Task: estimate the TPSSh result for lead titanium zirconium oxide (Pb2TiZrO6) (space group P4mm, tetragonal).
Answer: computed minimum direct band gap 3.050 eV

Q: What does vdW-DF3-opt1 give for sodium yttrium oxide (NaYO2) (space group I4_1/amd, tetragonal)?
A: The mean atomic volume is 13.4 Å³/atom.
Experimentally, NaYO2 (C2/c) has a volume of 13.62 Å³/atom (diffraction).

Q: What does PET-OMat-S (machine-learned potential) give for SrIn2P2 (space group R-3m) (remark: without LO-TO splitting)?
A: The highest phonon wavenumber at q = 0 (without LO–TO splitting) is 270 cm⁻¹.

Q: What does LDA give for Mg4S3Te (space group R3m)?
A: The hole effective mass (harmonic mean over directions) is 0.413 m_e.

Q: What does r2SCAN give for InAl2GaBAs5 (space group Cm, monoclinic) (+1% biaxial strain in the (001) plane)?
A: The computed minimum direct band gap is 0.902 eV.

Task: estimate the r2SCAN result for luzonite-type In0.25Ga0.75As.
Answer: mean atomic volume 24.1 Å³/atom

Task: estimate the r2SCAN result for calcium platinum manganese silicide (CaPtMnSi2) (space group I-4m2, tetragonal) (remark: without LO-TO splitting).
Answer: highest phonon wavenumber at q = 0 (without LO–TO splitting) 375 cm⁻¹

Q: What does r²SCAN+SOC give for Cu2HgGeSe2Te2 (space group Fmm2) (+1.6% biaxial strain in the (010) plane)?
A: The density of electronic states g(E) within roughly 0.2 eV on either side of the Fermi level is 0.073 states/eV per atom.

Q: What does HSE06 give for MnCoNi10 intermetallic (space group C2/m, monoclinic)?
A: The formation energy is -0.15 eV/atom.

Q: What does r2SCAN give for RbKCl2F2 (space group Cmcm, orthorhombic)?
A: The ρ is 2.762 g/cc, the mean nearest-neighbour (NN) spacing is 2.392 Å, the a-axis length is 5.488 Å, the b is 18.62 Å, the lattice parameter c is 5.495 Å and the mean nearest-neighbour (NN) distance of rubidium for a coordination number of 5 is 2.769 Å.

Task: estimate the HSE06 result for CaAlGa3O7 (space group P1) (+2% uniaxial strain along [010], other dimensions held).
Answer: computed band gap E_g 4.63 eV

Task: estimate the PET-OMat-S (machine-learned potential) result for Nb4Ru intermetallic (space group R-3m, rhombohedral).
Answer: G_H 62.89 GPa, Young's modulus (Voigt–Reuss–Hill average) 170.4 GPa, elastic constant C11 273.1 GPa, elastic constant C12 148.2 GPa, elastic constant C13 163.9 GPa and elastic constant C33 260.7 GPa

Task: estimate the r2SCAN result for Ba2MgSe3 (space group Immm).
Answer: electron effective mass m* 0.42 m_e

Q: What does r2SCAN give for AlB5N6 (space group P3m1, trigonal) (at 2.5 GPa)?
A: The volume change is -0.728 %.

Q: What does HSE06 give for potassium copper hydride (KCuH2) (space group I-42d, tetragonal)?
A: The formation energy is -0.14 eV/atom.

Q: What does PBEsol give for EuNi3 (space group R-3m)?
A: The speed of sound (longitudinal, polycrystalline) is 4.162 km/s, the aggregate shear-wave velocity V_S is 2.242 km/s and the elastic Debye temperature θ_D is 293.6 K.